Simulation summary

Calculations on BaCaTiSnO6 (F-43m) with MS2 yield an average volume per atom of 12.9 Å³ per atom. Calculations on SrGaN (P4/nmm) (-3% uniaxial strain along [100]) with mBEEF yield an average volume per atom of 18.8 Å³ per atom. Calculations on MnPd2Ga (Fm-3m, no. 225) with DFT-PBEsol yield an average volume per atom of 14.2 Å³ per atom. With DFT-PBEsol, we obtain for CsInBr2 (R-3m, no. 166) an average volume per atom of 40.1 Å³ per atom. As measured, unstrained Ga2O3 (C2/m) has a volume of 10.44 Å³/atom (273 K, diffraction). Calculations on Ga2O3 (R3m, no. 160) (-0.5% equibiaxial strain in (0001)) with DFT-PBEsol yield an average volume per atom of 10.2 Å³ per atom. With HISS+SOC, we obtain for MoB4 (P63/mmc, no. 194) an average volume per atom of 8.0 Å³ per atom. Calculations on CdHgZn2Te4 (Amm2) with DFT-PBEsol yield an average volume per atom of 31.0 Å³ per atom. With PET-OMat-S (machine-learned potential), we obtain for In2Al2AsSb3 (Pmm2, no. 25) an average volume per atom of 31.4 Å³ per atom. When unstrained TiS (P63/mmc) is measured, the volume is 15.18 Å³/atom (diffraction). With DFT-PBEsol, we obtain for NiAs-type TiS (-1.6% equibiaxial strain in (10-10)) an average volume per atom of 14.0 Å³ per atom. With MACE-MPA-0 (machine-learned potential), we obtain for Nb4CN3 (Pmm2, no. 25) an average volume per atom of 11.1 Å³ per atom. Calculations on MgPb2I6 (C2/m) with optB88-vdW yield an average volume per atom of 41.3 Å³ per atom. Calculations on Lu3ScB8 (P6/mmm, no. 191) (-1% equibiaxial strain in (11-20)) with DFT (r2SCAN) yield an average volume per atom of 10.7 Å³ per atom. Calculations on NbWS3Se (P3m1, no. 156) with r²SCAN+D3(BJ) yield an average volume per atom of 19.3 Å³ per atom. Calculations on Y6In2GaP3 (C2/m, no. 12) (-0.5% equibiaxial strain in (010)) with hybrid DFT (HSE06) yield an average volume per atom of 25.5 Å³ per atom. Calculations on NbAg4 (I4/m, no. 87) with HISS yield an average volume per atom of 17.4 Å³ per atom. Calculations on MgYIr2Ga2 (P-3m1, no. 164) (-2% equibiaxial strain in (0001)) with DFT (r2SCAN) yield an average volume per atom of 17.2 Å³ per atom.